Simulation summary

compound; symmetry; case; method; remark; result; measured
In3Al2GaAs3Sb3; P31m; -; r2SCAN; -; "density 5.077 g/cm³; mean distance to the nearest neighbour 2.559 Å; lattice constant a 7.494 Å; lattice constant c 7.115 Å; mean distance from Ga to its 4 nearest neighbours 2.604 Å; mean distance from Al to its 4 nearest neighbours 2.615 Å"; -
Li3TaO4 (lithium orthotantalate); C2/m, No. 12; neutral oxygen vacancy defect (Vac_O) (next to 5 Li and 1 Ta), supercell of 48 atoms; optB88-vdW; -; "calculated widest gap near the Fermi level 2.743 eV; calculated gap between filled and empty levels 0.000 eV"; undoped Li3TaO4 (alloy, Fm-3m): band gap 4.65 eV
RhCo8; I4/mmm; neutral Rh-on-Co antisite (next to 11 Co and 1 Rh), 27-atom cell; HSE06; doubtful: the cells may be in different spin or electronic states, so their differences needn't come from the stated change; "density of states within about 0.4 eV of the Fermi level 0.379 states/eV per atom; spin polarisation near the Fermi level -37.42 %; net spin moment of the cell 48.52 μB; largest spin moment on one atom 2.178 μB"; -
MnCo8; I4/mmm, No. 139; -; PBEsol; -; "elastic constant C13 155.3 GPa; elastic constant C33 263.5 GPa; elastic constant C44 143.8 GPa; largest spin moment on one atom 2.707 μB; Poisson's ratio (Hill average) 0.281; longitudinal speed of sound in a polycrystal 5.942 km/s"; -
Y2PtSi3; P6/mmm, No. 191; -; r2SCAN; -; density of states within about 0.4 eV of the Fermi level 0.303 states/eV per atom; -
LaIn2BiSe4; P2/m, No. 10; selenium-site sulfur (S_Se) (next to 2 Bi, 3 In and 1 La), substitution level 1/16; LDA; doubtful: the cells may differ in a second way, such as a distortion that only some of them made, so their differences needn't come from the stated change; calculated gap between filled and empty levels 0.099 eV; -
Sc3Rh2Al; P4/mmm, No. 123; (101) surface, 12.3 Å slab; r2SCAN; -; "mean distance to the nearest neighbour 2.713 Å; distance between the film's outermost nuclei 11.05 Å; shortest distance between two atoms 2.546 Å"; -
Y2IrNi; Fm-3m; Zr substituting for Y, 1 in 16; HISS; -; density of states within about 0.4 eV of the Fermi level 0.409 states/eV per atom; -
Sc6Pd5In; C2/m, No. 12; -; PBEsol; -; density of states within about 0.4 eV of the Fermi level 0.737 states/eV per atom; -
Fe5Pt3; Cmmm, No. 65; -; r2SCAN; -; "density of states within about 0.4 eV of the Fermi level 0.661 states/eV per atom; spin polarisation near the Fermi level -60.15 %; largest spin moment on one atom 3.205 μB"; -
Zr10Si7; P-31m, No. 162; zirconium-site tungsten (W_Zr) (site 1 of 3), substitution level 1/30; r2SCAN; -; "lattice constant a 8.073 Å; lattice constant c 5.640 Å; mean distance from the doped site to its 8 nearest neighbours 2.773 Å; change in volume per atom -1.150 %"; -
Hf4Ta2Al3C3; C2/c, No. 15; neutral aluminum vacancy defect (Vac_Al) (site 1 of 2), supercell of 24 atoms; r2SCAN+SOC; -; density of states within about 0.4 eV of the Fermi level 0.435 states/eV per atom; -